DFT results

Task: estimate the DFT-PBEsol result for rock-salt KH.
Answer: Voigt-Reuss-Hill Poisson ratio ν_VRH 0.199, speed of sound (longitudinal, polycrystalline) 4.425 km s⁻¹, isotropic aggregate VS 2.712 km s⁻¹ and Debye temperature (elastic) 318.1 K

Task: estimate the DFT-PBEsol result for rock-salt BaS (under an applied pressure of 1 GPa).
Answer: Voigt-Reuss-Hill Poisson ratio ν_VRH 0.277, speed of sound (longitudinal, polycrystalline) 4.382 km s⁻¹, isotropic aggregate VS 2.435 km s⁻¹ and Debye temperature (elastic) 256.8 K

Task: estimate the DFT-PBEsol result for hexagonal Li3P (space group P63/mmc) (-1% biaxial strain in the (11-20) plane).
Answer: Voigt-Reuss-Hill Poisson ratio ν_VRH 0.170, speed of sound (longitudinal, polycrystalline) 7.827 km s⁻¹, isotropic aggregate VS 4.935 km s⁻¹ and Debye temperature (elastic) 670.0 K

Task: estimate the DFT-PBEsol result for BeTe (space group F-43m, No. 216) (under an applied pressure of 2 GPa).
Answer: Voigt-Reuss-Hill Poisson ratio ν_VRH 0.242, speed of sound (longitudinal, polycrystalline) 4.876 km s⁻¹, isotropic aggregate VS 2.844 km s⁻¹ and Debye temperature (elastic) 338.4 K

Experimentally, YB6 (Pm-3m) has a Debye temperature of 922 K.
Task: estimate the DFT-PBEsol result for YB6 (space group Pm-3m, No. 221).
Answer: Voigt-Reuss-Hill Poisson ratio ν_VRH 0.304, speed of sound (longitudinal, polycrystalline) 8.689 km s⁻¹, isotropic aggregate VS 4.612 km s⁻¹ and Debye temperature (elastic) 719.9 K

Measurements on unstrained RbF (Fm-3m) find a Debye temperature of 228 K. Measurements on unstrained RbF (rock salt, Fm-3m) find a Poisson's ratio of 0.299 (295 K, Hill average of single-crystal constants, ultrasonic pulse), a longitudinal speed of sound of 3.42 km/s (polycrystal) and a transverse speed of sound of 1.82 km/s (polycrystal).
Task: estimate the DFT-PBE result for RbF (space group Fm-3m) (on the lattice of CsF).
Answer: Voigt-Reuss-Hill Poisson ratio ν_VRH 0.190, speed of sound (longitudinal, polycrystalline) 2.404 km s⁻¹, isotropic aggregate VS 1.488 km s⁻¹ and Debye temperature (elastic) 159.9 K

Q: What does DFT (LDA) give for cubic HgF2?
A: The Voigt-Reuss-Hill Poisson ratio ν_VRH is 0.425, the speed of sound (longitudinal, polycrystalline) is 3.861 km s⁻¹, the isotropic aggregate VS is 1.395 km s⁻¹ and the Debye temperature (elastic) is 197.8 K.

In experiments on Al3Sc (Pm-3m), the Poisson's ratio is 0.201.
Q: What does PET-OMAD-S (machine-learned potential) give for L12 Al3Sc (space group Pm-3m, No. 221)?
A: The Voigt-Reuss-Hill Poisson ratio ν_VRH is 0.200, the speed of sound (longitudinal, polycrystalline) is 7.310 km s⁻¹, the isotropic aggregate VS is 4.476 km s⁻¹ and the Debye temperature (elastic) is 573.7 K.

Measurements on KCl (Fm-3m) find a Poisson's ratio of 0.27 (cubic, polycrystal, 293 K), a longitudinal speed of sound of 3.88 km/s (sylvite), a transverse speed of sound of 2.183 km/s (rock salt, single crystal, 297 K, Hill average of single-crystal elastic constants, resonance) and a Debye temperature of 230 K (approximate).
Task: estimate the DFT (LDA) result for KCl.
Answer: Voigt-Reuss-Hill Poisson ratio ν_VRH 0.292, speed of sound (longitudinal, polycrystalline) 4.268 km s⁻¹, isotropic aggregate VS 2.313 km s⁻¹ and Debye temperature (elastic) 252.5 K

Experimentally, Nb0.5Mo0.5 (alloy, bcc, Im-3m) has a Debye temperature of 380 K (calorimetric).
Task: estimate the DFT-PBE result for MoNb (space group Pm-3m, No. 221).
Answer: Voigt-Reuss-Hill Poisson ratio ν_VRH 0.338, speed of sound (longitudinal, polycrystalline) 5.864 km s⁻¹, isotropic aggregate VS 2.904 km s⁻¹ and Debye temperature (elastic) 378.7 K

In experiments on IrNb3 (Pm-3n), the Debye temperature is 409 K (A15).
Q: What does DFT-PBEsol give for A15 IrNb3?
A: The Voigt-Reuss-Hill Poisson ratio ν_VRH is 0.304, the speed of sound (longitudinal, polycrystalline) is 5.739 km s⁻¹, the isotropic aggregate VS is 3.048 km s⁻¹ and the Debye temperature (elastic) is 397.1 K.

Q: What does DFT-PBEsol give for ordered Sc0.5In0.5N (space group R-3m, No. 166) (shear strain of +1.8% between the [0001] and [1-100] directions)?
A: The Voigt-Reuss-Hill Poisson ratio ν_VRH is 0.264, the speed of sound (longitudinal, polycrystalline) is 7.210 km s⁻¹, the isotropic aggregate VS is 4.084 km s⁻¹ and the Debye temperature (elastic) is 593.6 K.

Q: What does DFT-PBE give for Sn3Au (space group Pm-3m, No. 221)?
A: The Voigt-Reuss-Hill Poisson ratio ν_VRH is 0.446.

Q: What does DFT-PBEsol give for TiWC2 (space group Pmm2, No. 25)?
A: The Voigt-Reuss-Hill Poisson ratio ν_VRH is 0.296, the speed of sound (longitudinal, polycrystalline) is 6.838 km s⁻¹, the isotropic aggregate VS is 3.682 km s⁻¹ and the Debye temperature (elastic) is 560.5 K.

Task: estimate the DFT-PBE result for antifluorite Na2S (space group Fm-3m, No. 225).
Answer: Voigt-Reuss-Hill Poisson ratio ν_VRH 0.235, speed of sound (longitudinal, polycrystalline) 5.360 km s⁻¹, isotropic aggregate VS 3.153 km s⁻¹ and Debye temperature (elastic) 362.6 K

Experiment gives KI (Fm-3m) a Poisson's ratio of 0.289 (rock salt, single crystal, 295 K, Hill average of single-crystal constants, ultrasonic pulse), a longitudinal speed of sound of 2.623 km/s, a transverse speed of sound of 1.371 km/s (NaCl structure, polycrystal, derived from elastic constants and density, VRH average) and a Debye temperature of 132 K (cubic).
Task: estimate the DFT-PBE result for KI (space group Fm-3m, No. 225).
Answer: Voigt-Reuss-Hill Poisson ratio ν_VRH 0.274, speed of sound (longitudinal, polycrystalline) 2.476 km s⁻¹, isotropic aggregate VS 1.382 km s⁻¹ and Debye temperature (elastic) 127.4 K